Simulation summary

Task: estimate the r2SCAN meta-GGA result for Y4GaGe3 [Pmm2].
Answer: net magnetization 0.0 μ_B/atom

Q: What does r2SCAN+rVV10 with independent particles and HSE06's gap give for SrSbSe2F [P21/c]?
A: The independent-particle electronic dielectric constant is 8.96, the polarization anisotropy of the absorption onset is 0.77 eV, the photovoltaic efficiency limit for an absorber thickness of 500 nm is 32.0 % and the absorption coefficient at 589 nm is 19.23 per μm.

Task: estimate the r2SCAN+D4 result for HgIBr [Cmc2$_{1}$].
Answer: atomic volume 37 Å^3/atom

Q: What does G₀W₀@r2SCAN, before the exciton give for ZnIBr$_{3}$ [Fddd]?
A: The computed G₀W₀ quasiparticle gap (excitonic effects neglected) is 3.38 eV.

Task: estimate the r2SCAN+rVV10 result for KTaTe$_{2}$ [P2$_{1}$/m].
Answer: width of the hyperbolic energy window 0.12 eV, chroma C* 7, CIELAB lightness 63, a* 1, CIELAB b* -6 and fraction of incident solar radiation absorbed by a flat surface 68 %

Task: estimate the r2SCAN meta-GGA result for Os$_{2}$AlSi [Pmma].
Answer: computed band gap 0.0 eV

Experimentally, SnSe2 (P-3m1) has a band gap of 1.31 eV (indirect absorption edge at 5-300 K).
Q: What does HSE06+D3 give for SnSe$_{2}$ [Pmc2$_{1}$]?
A: The computed band gap is 1.4 eV.

Q: What does r2SCAN meta-GGA give for YTaC$_{2}$ [R$\bar{3}$m]?
A: The mass per unit volume is 9.28 g/cm^3, the energy relative to the most stable decomposition products is -13 meV atom⁻¹, the crystal binding energy relative to isolated atoms is 7.46 eV atom⁻¹ and the total DOS at the Fermi energy is 0.14 per eV per atom.

Task: estimate the optB86b-vdW result for KHgF$_{3}$ [R3c].
Answer: mass per unit volume 5.61 g/cm^3 and energy relative to the most stable decomposition products 10 meV atom⁻¹

Q: What does HSE06 hybrid DFT give for Cs$_{2}$PoSe$_{3}$ [Cm]?
A: The computed band gap is 2.4 eV.

Q: What does r2SCAN+rVV10 give for Rb$_{2}$I$_{2}$ClF$_{3}$ [Pm]?
A: The mass per unit volume is 3.67 g/cm^3, the energy relative to the most stable decomposition products is 67 meV atom⁻¹ and the crystal binding energy relative to isolated atoms is 2.88 eV atom⁻¹.

Task: estimate the r2SCAN+rVV10 result for NaW$_{3}$O$_{9}$ [Cmmm] (remark: the magnetic order is undecided).
Answer: net magnetization 0.0 μ_B/atom

Q: What does r2SCAN meta-GGA give for Sc$_{2}$ZrS$_{4}$ [P4/mmm]?
A: The net magnetization is 0.0 μ_B/atom.

Q: What does scattering in proportion to the density of states in r2SCAN with spin-orbit coupling give for KLiZn$_{2}$Bi$_{2}$ [P$\bar{3}$m1] (temperature: 300, doping: 20)?
A: The thermoelectric power for 10²⁰ electrons/cm³ at room temperature assuming a relaxation time inversely proportional to the density of states is -2 μV/K and the Seebeck coefficient α at room temperature for 10²⁰ cm⁻³ hole doping with relaxation time τ ∝ 1/DOS is -79 μV/K.

As measured, AgGaS2 (I-42d) has a density of 4.69 g/cm³ (single crystal, 298 K, X-ray diffraction).
Task: estimate the r2SCAN+rVV10 result for chalcopyrite AgGaS$_{2}$.
Answer: mass per unit volume 4.73 g/cm^3, energy relative to the most stable decomposition products -72 meV atom⁻¹ and crystal binding energy relative to isolated atoms 3.71 eV atom⁻¹

Q: What does r2SCAN meta-GGA give for VSbO$_{5}$ [Cmcm]?
A: The net magnetization is 0.0 μ_B/atom.